DFT results

1. orthorhombic Hf2ZrTiO8 [No. 25]: AM05 (remark: doubtful: it includes the strain energy of another functional's geometry) formation energy per atom -3.5 eV/atom
2. ReWMoO9 [P2/m]: PBE formation energy per atom -1.9 eV/atom
3. trigonal Ge2SbInTe5 [No. 156]: PET-OMAD-S (machine-learned potential) (remark: doubtful: it includes the strain energy of another functional's geometry) formation energy per atom -0.1 eV/atom
4. orthorhombic ordered AuGa1.75Al0.25 [No. 38]: rSCAN (remark: doubtful: it includes the strain energy of another functional's geometry) formation energy per atom -0.3 eV/atom
5. NbTi3O8 [Immm]: PBEsol formation energy per atom -3.0 eV/atom
6. cubic RhO2 [No. 225]: r2SCAN (remark: doubtful: it includes the strain energy of another functional's geometry) formation energy per atom -0.7 eV/atom; vs observed: RhO2 (P42/mnm): formation enthalpy -244.9 kJ/mol, or -0.8462 eV/atom (powder, 298.15 K, solid-state EMF cell)
7. Al3NPAs [Imm2]: PBEsol formation energy per atom -0.6 eV/atom
8. tetragonal NbZrSi2O8 [No. 119]: WC (remark: doubtful: it includes the strain energy of another functional's geometry) formation energy per atom -3.0 eV/atom
9. orthorhombic Ag3Pt3Si2 [No. 47]: r²SCAN+rVV10 (remark: doubtful: it includes the strain energy of another functional's geometry) formation energy per atom -0.1 eV/atom
10. tetragonal CdCl2 [No. 115]: PBE+D2 (remark: doubtful: it includes the strain energy of another functional's geometry) formation energy per atom -1.0 eV/atom; vs observed: CdCl2 (R-3m): formation enthalpy -389 kJ/mol (298 K)
11. AlB2-type VB2 [No. 191]: MS2 (remark: doubtful: it includes the strain energy of another functional's geometry) formation energy per atom -0.7 eV/atom; vs observed: formation enthalpy -203.76 kJ/mol, or -0.70394 eV/atom (298 K)
12. tetragonal ordered Sc0.6In0.4N [No. 139]: TPSS (remark: doubtful: it includes the strain energy of another functional's geometry) formation energy per atom -1.1 eV/atom
13. TiV2 [Fd-3m]: TPSS formation energy per atom 0.1 eV/atom
14. La2Cu2Ag [P4/mbm]: PBE+D3 formation energy per atom -0.2 eV/atom
15. InAl2As2Sb [Cm]: WC (remark: doubtful: it includes the strain energy of another functional's geometry) formation energy per atom -0.3 eV/atom
16. cubic Mn6Co7Al16 [No. 225]: PBE formation energy per atom -0.3 eV/atom